First-principles data

## LuTe (P-6m2), with the lattice vectors of HfTe
SCAN results
calculated band gap: 0.00 eV

## hexagonal diamond Si (P6_3/mmc), [0001], [1-100] shear strain component = +0.75%
HISS results
calculated band gap: 1.23 eV
experiment: unstrained Si (4-layer polytype, P63/mmc): band gap 1.2 eV (optical transmission)

## SrS (Pm-3m), at a pressure of 3 GPa
SOGGA11-X results
calculated band gap: 4.33 eV
experiment: SrS (face-centred cubic, Fm-3m) at ambient pressure: band gap 4.3 eV

## VMn2GaO6 (R3)
DFT (LDA) results
calculated band gap: 0.00 eV

## CuReO4 (I4_1cd)
DFT-r2SCAN results
calculated band gap: 1.64 eV

## TaV2Si6 (C222), at 7.5 GPa
DFT-r2SCAN results
calculated band gap: 0.00 eV

## Mo3Rh2Cu3 (R32)
HISS results
calculated band gap: 0.00 eV

## Zn5HgTe6 (P1)
DFT-HSE06 results
calculated band gap: 0.86 eV

## ZrTiPd2Si2 (P-4m2), P-4m2 atomic arrangement with 33% mixed pairs
MVS results
calculated band gap: 0.00 eV

## Ca2NiN2 (C2/m), -0.5% uniaxial strain along [010]
HISS results
remark: doubtful
calculated band gap: 0.88 eV

## PbS3 (P2_1/m), at a pressure of 1.5 GPa
QSGW results
remark: doubtful
calculated band gap: 0.61 eV

## Zn3In2Se6 (R3), uniaxial strain ∥ [11-20]: +2.25%
DFT-HSE06 results
calculated band gap: 1.87 eV

## NbAs2 (C2/m), started as C2/m
DFT-PBEsol results
calculated band gap: 0.00 eV
experiment: band gap 0 eV (a metal, no gap)

## CdZn2SSe2 (Imm2)
DFT-HSE06 results
calculated band gap: 2.25 eV

## MgCd5Te6 (C222)
DFT-r2SCAN results
calculated band gap: 1.45 eV

## Fe3Pt12Al (P4/mmm), +2.25% biaxial strain parallel to (001), zero out-of-plane strain
DFT-HSE06 results
calculated band gap: 0.00 eV

## YGaO3 (Imma)
DFT-HSE06 results
calculated band gap: 5.64 eV

## CS2 (P4_2/mnm)
HISS results
calculated band gap: 4.43 eV

## FeBr3 (R-3)
HISS results
remark: not the ground state
calculated band gap: 2.74 eV

## Ga4NPAs2 (I-42m)
SOGGA11 results
calculated band gap: 0.15 eV

## Ti2Ir2CoCuAl2 (P-4m2), spins up-up-down
DFT-HSE06 results
calculated band gap: 0.00 eV

## chalcopyrite-type CuPN2, (100) in-plane biaxial strain of +1.6%
vdW-DF-cx results
calculated band gap: 1.74 eV

## Pt4CuAl3 (Pmmm), at a pressure of 1.5 GPa
DFT (LDA) results
calculated band gap: 0.00 eV

## Ti3NbCoAl5 (P4mm)
DFT (LDA) results
calculated band gap: 0.00 eV

## B5PN2Sb2 (Imm2)
DFT-HSE06 results
calculated band gap: 0.00 eV

## CsCoS2 (Immm), (100) in-plane biaxial strain of -2.25%
DFT-PBEsol results
calculated band gap: 0.00 eV

## W3Ag2Ni (P4/mmm), with the lattice vectors of W3Ir2Ni
DFT-HSE06 results
calculated band gap: 0.00 eV

## GaAl3N2P2 (P3m1), (11-20) in-plane biaxial strain of +0.75%
HSE12 results
calculated band gap: 0.24 eV

## ordered GeTe0.5S1.5 (C2), uniaxial strain ∥ [010]: -1%
DFT-HSE06 results
calculated band gap: 2.59 eV

## GeH8 (I-4m2), at a pressure of 1 GPa
r²SCAN+D3(BJ) results
calculated band gap: 6.78 eV

## CrCo2 (Cmcm), (001) in-plane biaxial strain of +1%
DFT-HSE06 results
calculated band gap: 0.00 eV

## Sn3InN (Pm-3m)
DFT-PBEsol results
calculated band gap: 0.00 eV